Relaxed structures from a DFT study of Bi on Zn's site in ZnTe (F-43m)

They can include metastable forms and reference structures, such as a clean host or a free molecule. Learned potentials proposed many of the starting structures, and made any amorphous part.

A periodic cell (BiTe27Zn26, charge -1), relaxed in DD-RSH-CAM:
54
Lattice="9.1221 0 -9.1221 0 9.1221 -9.1221 9.1221 9.1221 0" pbc="T T T"
Te 10.665 10.559 -16.795
Te 13.638 13.612 -16.746
Te 16.493 16.58 -16.398
Zn 12.231 9.177 -15.167
Zn 15.185 12.161 -15.176
Zn 9.065 5.984 -15.05
Te 10.629 13.542 -13.8
Te 13.729 16.711 -13.791
Te 10.645 7.619 -13.707
Te 7.613 10.688 -13.649
Te 13.699 10.667 -13.597
Te 16.623 13.64 -13.559
Zn 9.137 9.128 -12.158
Zn 12.175 6.155 -12.143
Zn 18.14 12.15 -12.051
Zn 12.229 12.274 -12.092
Zn 15.049 15.172 -12.077
Zn 15.296 9.262 -12.031
Te 11.3 16.361 -11.32
Te 10.629 4.604 -10.664
Te 7.583 7.593 -10.681
Te 4.614 10.698 -10.698
Te 10.648 10.666 -10.653
Te 13.704 7.649 -10.613
Te 7.692 13.823 -10.608
Te 13.539 13.808 -10.451
Te 16.81 10.643 -10.445
Zn 15.174 12.231 -9.287
Zn 6.096 9.145 -9.167
Zn 9.099 6.106 -9.115
Zn 15.154 6.094 -9.069
Zn 12.154 9.161 -9.094
Zn 9.129 12.178 -9.127
Bi 9.586 17.298 -9.062
Zn 2.614 6.53 -8.707
Te 7.567 4.562 -7.63
Te 10.631 7.613 -7.596
Te 4.654 7.655 -7.55
Te 7.585 10.665 -7.62
Te 13.678 10.726 -7.637
Te 10.58 13.636 -7.506
Zn 9.074 2.97 -6.208
Zn 6.019 0.163 -6.056
Zn 3.076 3.077 -6.059
Zn 12.141 6.054 -6.094
Zn 9.12 9.156 -6.086
Zn 6.144 6.1 -6.048
Te 10.572 10.759 -4.59
Te 4.581 4.61 -4.533
Te 7.593 7.677 -4.527
Zn 3.163 0.213 -3.289
Zn 9.189 6.097 -3.197
Zn 6.166 3.171 -3
Zn 3.006 3.032 -0.076

A periodic cell (BiTe27Zn26, charge -2, net moment 1 μB), relaxed in DD-RSH-CAM with forces of up to 0.12 eV/Å left:
54
Lattice="9.1221 0 -9.1221 0 9.1221 -9.1221 9.1221 9.1221 0" pbc="T T T"
Zn 12.021 12.113 -18.145
Zn 15.139 15.178 -18.138
Te 10.447 10.473 -16.889
Te 13.595 13.622 -16.675
Te 16.556 16.672 -16.522
Zn 9.228 12.117 -15.301
Zn 12.082 9.28 -15.236
Zn 15.167 12.157 -15.149
Zn 12.147 15.199 -15.094
Zn 18.165 15.169 -15.104
Te 13.879 16.756 -13.836
Te 10.627 7.631 -13.686
Te 10.561 13.635 -13.683
Te 7.649 10.74 -13.637
Te 13.642 10.659 -13.612
Te 16.671 13.635 -13.576
Zn 12.161 6.163 -12.126
Zn 9.123 9.15 -12.136
Zn 15.269 9.265 -12.06
Zn 12.205 12.294 -12.099
Zn 15.104 15.171 -12.083
Zn 9.053 3.024 -12.026
Te 11.589 16.304 -11.567
Te 10.643 4.604 -10.616
Te 7.583 7.611 -10.637
Te 13.714 7.636 -10.595
Te 4.581 10.75 -10.598
Te 10.65 10.671 -10.616
Te 7.601 13.723 -10.583
Te 16.863 10.556 -10.456
Te 13.64 13.738 -10.459
Bi 9.414 16.868 -9.596
Zn 15.267 12.176 -9.239
Zn 9.103 6.113 -9.079
Zn 6.054 9.137 -9.126
Zn 12.17 9.155 -9.079
Zn 9.112 12.178 -9.085
Zn 2.634 6.547 -8.924
Te 7.597 4.559 -7.577
Te 10.659 7.609 -7.556
Te 7.579 10.644 -7.577
Te 13.677 10.742 -7.617
Te 4.548 7.673 -7.538
Te 10.596 13.699 -7.543
Zn 6.135 0.222 -6.103
Zn 3.042 3.117 -6.076
Zn 6.098 6.113 -6.079
Zn 9.127 9.136 -6.05
Te 10.6 10.753 -4.582
Te 4.562 4.615 -4.528
Te 7.567 7.658 -4.531
Zn 3.287 0.3 -3.297
Zn 6.111 3.122 -2.996
Zn 9.129 6.257 -2.943

A periodic cell (BiTe27Zn26, charge -3), relaxed in DD-RSH-CAM:
54
Lattice="9.1221 0 -9.1221 0 9.1221 -9.1221 9.1221 9.1221 0" pbc="T T T"
Zn 12.149 12.148 -18.19
Zn 15.361 15.387 -18.023
Bi 17.386 17.003 -17.374
Te 10.549 10.554 -16.942
Te 13.693 13.653 -16.779
Zn 12.104 9.243 -15.307
Zn 9.27 12.139 -15.314
Zn 17.994 15.402 -15.331
Zn 15.213 12.195 -15.206
Zn 12.259 15.232 -15.198
Te 15.182 16.438 -15.161
Te 10.646 7.607 -13.777
Te 13.717 10.611 -13.707
Te 7.685 10.761 -13.713
Te 16.781 13.648 -13.677
Te 10.662 13.65 -13.738
Te 13.054 16.512 -13.042
Zn 9.165 9.145 -12.254
Zn 12.17 6.206 -12.164
Zn 12.215 12.188 -12.194
Zn 15.212 15.237 -12.245
Zn 15.324 9.25 -12.088
Zn 18.209 12.155 -12.133
Zn 9.258 15.224 -12.131
Te 10.696 4.586 -10.679
Te 7.63 7.626 -10.701
Te 10.684 10.634 -10.672
Te 13.782 7.611 -10.644
Te 4.637 10.746 -10.64
Te 7.632 13.726 -10.643
Te 13.746 13.661 -10.645
Te 16.939 10.579 -10.536
Te 10.522 16.844 -10.502
Zn 9.175 6.12 -9.16
Zn 6.107 9.138 -9.151
Zn 12.264 9.14 -9.152
Zn 15.313 12.148 -9.243
Zn 9.188 12.212 -9.157
Zn 12.146 15.228 -9.224
Te 13.713 10.756 -7.667
Te 7.651 4.587 -7.634
Te 4.564 7.624 -7.642
Te 10.712 7.626 -7.614
Te 7.643 10.66 -7.627
Te 10.651 13.738 -7.599
Zn 6.766 0.507 -6.758
Zn 3.099 3.148 -6.129
Zn 6.151 6.16 -6.12
Zn 9.171 9.144 -6.087
Te 4.597 4.657 -4.577
Te 10.657 10.752 -4.619
Te 7.667 7.629 -4.539
Zn 6.147 3.137 -3.083
Zn 2.824 0.282 -2.809

A periodic cell (BiTe27Zn26, charge -1, net moment 2 μB), relaxed in DD-RSH-CAM:
54
Lattice="9.1221 0 -9.1221 0 9.1221 -9.1221 9.1221 9.1221 0" pbc="T T T"
Te 10.462 10.476 -16.9
Te 13.598 13.61 -16.714
Te 16.238 16.577 -16.235
Zn 12.078 9.227 -15.281
Zn 15.174 12.172 -15.174
Zn 12.167 15.218 -15.185
Zn 9.049 6.091 -15.098
Te 10.638 13.604 -13.763
Te 10.625 7.649 -13.686
Te 13.677 10.595 -13.681
Te 13.699 16.766 -13.698
Te 7.629 10.768 -13.628
Te 16.714 13.606 -13.598
Zn 9.107 9.162 -12.154
Zn 12.187 12.177 -12.185
Zn 15.188 15.215 -12.167
Zn 12.146 6.146 -12.147
Zn 15.275 9.224 -12.082
Zn 9.056 2.979 -12.029
Te 11.22 16.502 -11.21
Te 10.637 4.581 -10.643
Te 7.591 7.62 -10.647
Te 13.685 7.645 -10.626
Te 10.634 10.685 -10.634
Te 4.611 10.768 -10.606
Te 13.77 13.598 -10.639
Te 7.63 13.815 -10.599
Te 16.895 10.468 -10.464
Zn 6.212 2.974 -9.179
Zn 3.147 6.083 -9.174
Bi 9.168 16.842 -9.167
Zn 12.03 2.988 -9.055
Zn 9.116 6.1 -9.12
Zn 6.086 9.161 -9.129
Zn 12.155 9.159 -9.108
Zn 9.123 12.228 -9.116
Zn 15.105 6.093 -9.047
Te 7.596 4.579 -7.598
Te 10.644 7.618 -7.595
Te 4.555 7.65 -7.608
Te 7.606 10.684 -7.603
Te 13.626 10.765 -7.629
Te 10.602 13.823 -7.633
Zn 9.182 2.982 -6.208
Zn 2.993 3.186 -6.122
Zn 6.093 6.143 -6.088
Zn 9.133 9.157 -6.082
Zn 5.942 0.296 -5.941
Te 4.556 4.631 -4.559
Te 10.61 10.762 -4.609
Te 7.613 7.647 -4.55
Zn 3.204 0.302 -3.196
Zn 9.177 6.088 -3.127
Zn 6.121 3.187 -2.993

A periodic cell (BiTe27Zn26, charge -1), relaxed in r2SCAN+rVV10:
54
Lattice="9.1221 0 -9.1221 0 9.1221 -9.1221 9.1221 9.1221 0" pbc="T T T"
Te 10.691 10.587 -16.761
Te 13.637 13.611 -16.75
Te 16.49 16.568 -16.406
Zn 12.234 9.178 -15.155
Zn 15.183 12.169 -15.176
Zn 9.059 5.99 -15.043
Te 10.628 13.547 -13.805
Te 13.721 16.724 -13.787
Te 10.643 7.612 -13.69
Te 7.607 10.677 -13.665
Te 13.703 10.66 -13.606
Te 16.64 13.63 -13.566
Zn 9.132 9.132 -12.159
Zn 9.025 3.03 -12.056
Zn 12.182 6.151 -12.138
Zn 12.221 12.258 -12.109
Zn 15.072 15.177 -12.094
Zn 15.282 9.255 -12.04
Te 11.266 16.377 -11.33
Te 10.63 4.594 -10.66
Te 7.58 7.595 -10.67
Te 4.609 10.694 -10.697
Te 13.704 7.643 -10.605
Te 10.644 10.663 -10.646
Te 7.686 13.809 -10.615
Te 16.786 10.652 -10.479
Te 13.571 13.772 -10.485
Zn 15.182 12.224 -9.27
Zn 6.095 9.148 -9.153
Zn 9.101 6.104 -9.11
Zn 15.152 6.088 -9.067
Zn 12.153 9.159 -9.093
Zn 9.131 12.182 -9.117
Bi 9.606 17.326 -9.05
Zn 2.605 6.539 -8.722
Te 7.575 4.561 -7.623
Te 10.63 7.612 -7.597
Te 7.584 10.666 -7.614
Te 13.672 10.719 -7.625
Te 4.638 7.653 -7.549
Te 10.58 13.647 -7.498
Zn 9.077 2.978 -6.197
Zn 6.018 0.15 -6.064
Zn 3.066 3.081 -6.057
Zn 6.148 6.114 -6.055
Zn 12.143 6.057 -6.103
Zn 9.123 9.162 -6.083
Te 10.583 10.749 -4.582
Te 4.586 4.612 -4.541
Te 7.597 7.679 -4.528
Zn 3.155 0.212 -3.277
Zn 9.185 6.099 -3.206
Zn 6.161 3.164 -3.01
Zn 3.011 3.036 -0.072

A periodic cell (BiTe27Zn26, atomic moments summing to 0.7 μB), relaxed in r2SCAN+rVV10:
54
Lattice="9.1221 0 -9.1221 0 9.1221 -9.1221 9.1221 9.1221 0" pbc="T T T"
Te 13.649 13.642 -16.739
Te 10.798 10.861 -16.583
Te 16.338 16.534 -16.421
Zn 12.221 9.156 -15.157
Zn 15.196 12.167 -15.201
Zn 18.182 15.168 -15.136
Te 10.603 7.633 -13.713
Te 7.563 10.67 -13.685
Te 10.633 13.638 -13.724
Te 13.66 16.705 -13.716
Te 13.746 10.628 -13.631
Te 16.716 13.604 -13.625
Zn 12.137 6.133 -12.195
Zn 9.097 9.151 -12.168
Zn 12.175 12.166 -12.18
Zn 15.19 15.193 -12.187
Zn 15.293 9.18 -12.079
Zn 18.182 12.089 -12.089
Te 10.968 16.527 -11.037
Te 10.611 4.588 -10.698
Te 7.58 7.603 -10.674
Te 13.663 7.625 -10.664
Te 4.567 10.671 -10.687
Te 10.624 10.662 -10.661
Te 13.757 13.598 -10.662
Te 7.595 13.74 -10.661
Te 16.866 10.516 -10.505
Zn 15.103 6.058 -9.159
Zn 6.086 9.151 -9.155
Zn 15.283 12.085 -9.186
Zn 12.251 15.157 -9.194
Zn 9.11 6.099 -9.143
Zn 12.144 9.14 -9.134
Zn 9.105 12.193 -9.149
Bi 0.526 8.426 -8.613
Te 4.541 7.632 -7.651
Te 10.595 13.762 -7.66
Te 7.556 4.586 -7.641
Te 10.629 7.602 -7.623
Te 7.594 10.661 -7.628
Te 13.628 10.705 -7.641
Zn 9.021 3.109 -6.082
Zn 6.06 6.135 -6.116
Zn 12.135 6.075 -6.113
Zn 9.12 9.14 -6.108
Zn 12.112 12.25 -6.137
Zn 5.925 0.137 -6.02
Te 4.533 4.606 -4.601
Te 7.59 7.627 -4.588
Te 10.609 10.706 -4.62
Zn 3.113 0.138 -3.207
Zn 6.063 3.118 -3.063
Zn 9.097 6.062 -3.148
Zn 3.051 3.115 -0.109
